Simulation summary

a Pourbaix diagram (r²SCAN, with tabulated energies of ions and oxides) run on FeIr2 (space group Immm), pH: 0 finished: aqueous decomposition free energy ΔG_pbx at 0.3 V and pH 0 = 0.59 eV atom⁻¹, atomic fraction lost to dissolution or gas evolution at pH 0 and 0.3 V (excluding O and H) = 33 %, volume of oxygen-bearing solid decomposition products relative to the original volume at 0.3 V and pH 0 = 0.0
a Pourbaix diagram (r²SCAN, with tabulated energies of ions and oxides) run on dichromium boride (space group I4/mcm), pH: 0 finished: aqueous decomposition free energy ΔG_pbx at 0.3 V and pH 0 = 3.35 eV atom⁻¹, atomic fraction lost to dissolution or gas evolution at pH 0 and 0.3 V (excluding O and H) = 100 %, volume of oxygen-bearing solid decomposition products relative to the original volume at 0.3 V and pH 0 = 0.0